Simulation summary

trigonal PdAs2O6 (space group P-31m) / HSE06+D3 / computed least direct gap 3.28 eV / density 6.32 g/cm³ / energy above competing phases -51 meV/atom
rhombohedral Lu2Fe3Co (space group R-3m) / PBE / magnetic moment 1.08 μB/atom
tetragonal CoNi2ZnAl2 (space group P4/mmm) / r2SCAN / magnetic moment 0.00 μB/atom
CaMnVTe3 (space group P-6m2) / r2SCAN+rVV10 / largest atomic moment 4.44 μB / magnetisation 0.00 T / lead of parallel spins over the best other order -102 meV per magnetic atom
orthorhombic AgCl2 (space group Pnnm) / r2SCAN / volume 25.6 Å³/atom
monoclinic Na2SnSe3 (space group P21/c) / r2SCAN+rVV10 / density 4.07 g/cm³ / energy above competing phases 28 meV/atom / cohesive energy 3.23 eV/atom [observed: Na2SnSe3 (monoclinic): density = 3.92 g/cm³ (experimental density)]
wurtz-stannite Cu2MnSiS4 / r2SCAN+rVV10 / density 3.86 g/cm³ / energy above competing phases -13 meV/atom / cohesive energy 4.32 eV/atom [observed: density = 3.8 g/cm³ (orthorhombic)]
monoclinic K2BaPtSe5 (space group P21/m) / r2SCAN+rVV10 / formation energy -1.12 eV/atom
hexagonal GdMg4Pt (space group P-62m) / r2SCAN / largest atomic moment 7.29 μB / magnetisation 0.70 T / size of the spin polarisation at Fermi level 10 % / lead of parallel spins over the best other order 20 meV per magnetic atom
RhGeTe (space group P21/c) / r2SCAN / computed band gap 0.39 eV
cubic Ni5Co4Se8 (space group F-43m) / PBE / magnetic moment 0.00 μB/atom
Bi2GeTe4 (space group R-3m) / r2SCAN+rVV10 / volume 32.5 Å³/atom [observed: volume = 29.61 Å³/atom (diffraction)]
Ca2CoVO5 (space group Ima2), double counting: following, kelvin: 600 / PBEsol+DMFT at 600 K, paramagnetic / gap of the paramagnet by DMFT 0.3 eV / paramagnet's largest lasting local moment along one axis by DMFT 2.8 μB / largest instantaneous local moment along one axis by DMFT 2.87 μB
HfMn2 (space group P63/mmc), no spin / r2SCAN / computed band gap 0.00 eV
rhombohedral PbMn2O3(CO3) (space group R3) / r2SCAN+rVV10 (remark: the magnetic order is undecided) / largest atomic moment 4.16 μB / magnetisation 0.30 T / lead of parallel spins over the best other order -48 meV per magnetic atom
LiMoF4 (space group I41md) / r2SCAN / magnetic moment 0.00 μB/atom
triclinic ordered Au2Te0.3S0.7 (space group P1) / HSEsol / computed band gap 2.16 eV
hexagonal TiWB4 (space group P6/mmm) / PBE / computed band gap 0.00 eV
rhombohedral SrHgTe2 (space group R3m) / r2SCAN+rVV10 / magnetic moment 0.00 μB/atom
monoclinic CsCrWCl6 (space group Cm) / r2SCAN+U+rVV10 / energy above competing phases 69 meV/atom
Tl5Lu3Y2O10 (space group C2/m) / HSE06+D3 / computed least direct gap 2.45 eV / computed band gap with spin-orbit coupling 2.08 eV / density 9.57 g/cm³ / energy above competing phases 85 meV/atom
hexagonal ScAlCO (space group P63mc) / r2SCAN / shear modulus 128 GPa / Young's modulus 312 GPa
Heusler GdPd2Sn, compare: structure / LDA against the same structure / energy in LDA above the lower structure in its try's report 33 meV per atom
CsNa3Th2F12 (space group P3) / r2SCAN / computed least direct gap 7.48 eV